PBEsol gives the (11-20) facet of PtNi2Si6 (P-3m1) (7.9 Å slab) a work function of 4.67 eV.
PBE predicts that the (10-10) facet of molybdenum monocarbide (MoC) (P6_3/mmc) (5.0 Å slab) has a work function of 4.50 eV. In the lab, MoC (phase not stated) shows a work function of 3.8 eV.
PBEsol+D3 predicts that Pb substituting for Ga in a sheet of InGaTe2 (1 in 9) has a work function of 4.60 eV.
PBE gives the (100) facet of pyrite palladium diselenide (12.4 Å slab) a work function of 4.82 eV. When PdSe2 (puckered pentagonal layered, Pbca) is measured, the work function is 4.88 eV (film, 20 layers, Kelvin probe force microscopy).
PBE predicts that the (0001) surface of Li3Ga2 (R-3m) (9.2 Å film) has a work function of 4.19 eV.
RPBE predicts that the (11-20) facet of ordered AlP0.5As0.5 (R-3m) (16.4 Å slab) has a work function of 4.46 eV.
RPBE predicts that the (110) facet of RuCoSi2 (P4/mmm) (8.1 Å slab) has a work function of 4.47 eV.
PBEsol gives the (100) facet of C49 titanium disilicide (Cmcm) (7.0 Å slab) a work function of 4.31 eV. As measured, TiSi2 (Fddd) has a work function of 3.95 eV.
rev-vdW-DF2 gives the (001) facet of body-centered cubic niobium (13.2 Å slab) a work function of 3.75 eV. In the lab, it shows a work function of 4.02 eV (bcc, single crystal, (001) face).
PBEsol gives a (110)-cut slab of Li2AgCd (approx. thickness 9 Å, Hg instead of the outermost Ag) a work function of 3.90 eV.
r2SCAN predicts that Zn substituting for In (site 2 of 3) in a sheet of AlIn3Se4 (1 in 9) has a work function of 5.60 eV.
PBE predicts that the (001) facet of MnCoSi (Pnma) (6.8 Å slab) has a work function of 4.01 eV.
PBE predicts that the (0001) surface of corundum-type Ti2O3 (R-3c) (9.3 Å film) has a work function of 2.60 eV. As measured, Ti2O3 (R-3c) has a work function of 3.9 eV (single crystal, (10-12) face, UHV cleaved).
r2SCAN+SOC gives the (11-20) facet of SrPtZnGa (R3m) (6.5 Å slab) a work function of 2.86 eV.
PBE gives the (010) facet of W3GeSi5 (Cm) (9.1 Å slab) a work function of 4.23 eV.
PBE gives the (100) facet of Zr3Ga2 (P4/mbm) (7.3 Å slab) a work function of 3.26 eV.
PBE predicts that the (110) facet of B2 PdCu (6.3 Å slab) has a work function of 5.02 eV.
rev-vdW-DF2 gives a two-dimensional (2D) nanosheet of 1T-platinum diselenide (4 monolayers) a work function of 5.01 eV.
r2SCAN gives the (110) facet of RuRhAl2 (P4/mmm) (8.4 Å slab) a work function of 4.72 eV.
PBE predicts that the (100) facet of TiW (P2_1/m) (8.2 Å slab) has a work function of 3.55 eV.
PBE predicts that the (11-20) facet of HfZrCN (R3m) (9.7 Å slab) has a work function of 3.15 eV.
r2SCAN+D3(BJ)-ATM gives the (110) facet of actinium (Ac) (Fm-3m) (11.7 Å slab) a work function of 2.71 eV.
rev-vdW-DF2 gives the (100) facet of PtPdSi2 (Pmn2_1) (8.8 Å slab) a work function of 5.04 eV.
PBE predicts that the (10-10) facet of niobium carbide (NbC) (P6_3/mmc) (8.0 Å slab) has a work function of 3.53 eV. Experimentally, NbC (Fm-3m) has a work function of 4.1 eV.
PBEsol+D3 gives a two-dimensional (2D) nanosheet of CuSnO2 (P4mm) (3 monolayers) (remark: doubtful) a work function of 5.10 eV.
PBE predicts that a sheet of PbSnSe2Te (remark: doubtful) has a work function of 5.36 eV.
PBEsol predicts that the (100) facet of rammelsbergite (nickel diarsenide) (Pnnm) (7.1 Å slab) has a work function of 4.86 eV.
r2SCAN gives a two-dimensional (2D) nanosheet of ZrSeTe (P3m1) (1L) a work function of 4.91 eV.
MS2 gives a two-dimensional (2D) nanosheet of ordered Sn0.5Ge0.5TeSe a work function of 5.17 eV.
PBEsol gives the (001) surface of FeB-type TiSi (Pnma) (9.9 Å film) a work function of 4.13 eV.
PBE gives a (11-20)-cut slab of MgBi (roughly 9 angstroms thick) a work function of 3.61 eV.
RPBE+D3+SOC predicts that a (0001)-cut slab of silver (Ag) (roughly 10 angstroms thick) has a work function of 4.22 eV.